DFT results

Ga2AlAsSb2 in Imm2 / HSE06 / volume 26.9 Å³/atom
BaMg2Ag4 in I4/mmm / PET-OMAD-S (machine-learned potential) / volume 21.6 Å³/atom
RbAu3Si in R3m, ε_biax = +1.5% in the (11-20) plane / optB88-vdW / volume 24.1 Å³/atom
Mg2Sb2O7 in C2/m / HSEsol / volume 13.4 Å³/atom
SrLa2Se2F4 in I4/mmm / PBEsol / volume 18.6 Å³/atom
BaCu4As2 in Cmmm, at 10 GPa / r2SCAN / volume 16.5 Å³/atom; vs lab value: BaCu4As2 (R-3m) at ambient pressure: volume = 18.09 Å³/atom (diffraction)
Ag2HgGeSSe3 in Cm / r2SCAN / volume 25.6 Å³/atom
Rh3AgGa2 in P2/m / HSE06 / volume 14.2 Å³/atom
In2Ga2PSb3 in P3m1, uniaxially strained by -0.8% along [0001] / r2SCAN+rVV10 / volume 29.2 Å³/atom
Sn5GeSi3C in Cm / r2SCAN+SOC / volume 24.9 Å³/atom
IrRhPt4Al6 in I4/mmm / PBEsol / volume 14.1 Å³/atom
Si5C3 in R3m, uniaxially strained by -1% along [0001] / Tersoff (force field) / volume 12.0 Å³/atom
zirconium germanate in Cmmm, ε_biax = -0.75% in the (001) plane / HSE06 / volume 10.9 Å³/atom; vs lab value: unstrained ZrGeO4 (I41/a): volume = 10.41 Å³/atom (diffraction)
Au4Ca4Bi3Sb in P-43m / PBEsol / volume 26.3 Å³/atom
osmium diselenide in Pa-3 / PBEsol / volume 17.5 Å³/atom; vs lab value: volume = 17.52 Å³/atom (diffraction)
defect stannite zinc indium selenide / MACE-MPA-0 (machine-learned potential) / volume 28.8 Å³/atom; vs lab value: ZnIn2Se4 (I-4): volume = 26.60 Å³/atom (diffraction)
Nb4InC2P in P-6m2 / r2SCAN / volume 14.8 Å³/atom
CaSn2 in P-3m1 / PBEsol / volume 29.4 Å³/atom
CaCdOSe in P63mc / r2SCAN / volume 21.0 Å³/atom
MgAg2Sn in P4/mmm / MS1 / volume 19.0 Å³/atom
CdMg3ZnS2Te3 in Cm / r2SCAN / volume 28.4 Å³/atom
Nb4N5 in I4/m, uniaxially strained by -0.75% along [100] / PBEsol / volume 11.0 Å³/atom; vs lab value: unstrained Nb4N5 (I4/m): volume = 11.28 Å³/atom (diffraction)
Na2Cu2ZrS4 in C2/m / SevenNet-0 (machine-learned potential) / volume 18.8 Å³/atom
Tl2Ga2S3Te in P3m1 / HSE06+D3(BJ) / volume 25.6 Å³/atom
CsVOCl4 in C2 / PBEsol / volume 27.2 Å³/atom
In7P2As5 in R3m / PET-OMAD-S (machine-learned potential) / volume 27.4 Å³/atom
Ge3Se4O2 in P1, ε_biax = +2.4% in the (010) plane / r2SCAN / volume 24.0 Å³/atom
BiAg2GaS4 in I-4 / PBEsol / volume 23.9 Å³/atom
TaP in I41md, -2.4% uniaxial strain along [001] / vdW-DF2 / volume 16.8 Å³/atom
silver cadmium iodide in P-42m / r2SCAN+D3(BJ)-ATM / volume 37.3 Å³/atom
ordered Hf0.5Ti0.5Se2 in P2/m, at 1 GPa / rVV10 / volume 23.5 Å³/atom
MgPtCu4 in F-43m / r2SCAN / volume 13.1 Å³/atom